First-principles data

Cs2Mn3Se4 (Ibam) by r2SCAN → volume 29.8 Å³ per atom
HClO₃ (P1, triclinic) by r2SCAN+D4 → volume 14.3 Å³ per atom
Pd₉Mn₄O₂₆ (C2/m, monoclinic) by r2SCAN+U → volume 10.5 Å³ per atom
Fe₂NaRbO₄ (P2₁, monoclinic) by r2SCAN → volume 15.4 Å³ per atom
InBaLiSb₂ (I4̄m2, tetragonal) by r2SCAN → volume 30.3 Å³ per atom
MoCuKS₄ (P4/n, tetragonal) by r2SCAN → volume 26.0 Å³ per atom
monoclinic LuOF by HSE06 → volume 13.5 Å³ per atom
Tl₂Au₃KAs₂ (R3̄m, rhombohedral) by r2SCAN+rVV10 → volume 25.7 Å³ per atom
V₂O₅H₃ (C2/m, monoclinic) by r2SCAN → volume 8.4 Å³ per atom
CoBrCl (Pna21) by r2SCAN+U+rVV10 → volume 26.5 Å³ per atom
SnGeTe₂ (Pmn2₁, orthorhombic) by rev-vdW-DF2 → volume 30.1 Å³ per atom
TbAuZn (Pnma) by PBE → volume 20.8 Å³ per atom
AgFeS2 (I-42d) by r2SCAN+rVV10 → volume 20.4 Å³ per atom; vs experimental value: volume = 20.62 Å³/atom (diffraction)
Fr₄Sb₂S₅ (P2/c, monoclinic) by r2SCAN+rVV10 → volume 39.9 Å³ per atom
SnAuTi (F4̄3m, cubic) by r2SCAN → volume 21.3 Å³ per atom
PdFeRbF₆ (P4/nmm, tetragonal) by r2SCAN+U → volume 15.5 Å³ per atom
Ca5La2N10 (C2/m) by r2SCAN → volume 14.8 Å³ per atom
NaNi2GeAs (P4/nmm) by r2SCAN+rVV10 → volume 15.7 Å³ per atom
CrLuF₆ (Fm3̄m, cubic) by r2SCAN+U → volume 16.4 Å³ per atom
Ca₂BN₅ (I4̄m2, tetragonal) by r2SCAN → volume 14.4 Å³ per atom
Ca2Ir2Ge (Immm) by PBE → volume 20.8 Å³ per atom
NeTl2Ca3O4 (P-3m1) by r2SCAN+rVV10 → volume 17.3 Å³ per atom
KBF₄ (I4̄2m, tetragonal) by PBE → volume 16.6 Å³ per atom; vs experimental value: KBF4 (Pnma): volume = 13.97 Å³/atom (diffraction)
AgMnSbO6 (P312) by PBE → volume 12.0 Å³ per atom